Compound & Space group & Method & Result & measured \\
\hline
K4GeP4S12 & C2/c & rVV10 & cell parameter a 11.955 Å; cell parameter along the b axis 7.758 Å; c-axis lattice parameter 23.324 Å; beta 99.30 deg & - \\
cobalt diphosphide (CoP2) & P2_1/c & AM05 & cell parameter a 5.460 Å; cell parameter along the b axis 5.473 Å; c-axis lattice parameter 5.543 Å; beta 114.65 deg & a = 5.55, b = 5.54, c = 5.61 Å (powder, on the paper's own axes) \\
In3Lu5 & P6_3/mcm & PBE & heat of formation -0.34 eV atom⁻¹ & - \\
iron phosphorus trisulfide (FePS3) & C2/m & r2SCAN0 & cell parameter a 5.968 Å; cell parameter along the b axis 10.356 Å; c-axis lattice parameter 7.021 Å; beta 106.60 deg & a = 5.94, b = 10.26 Å (on the paper's own axes) \\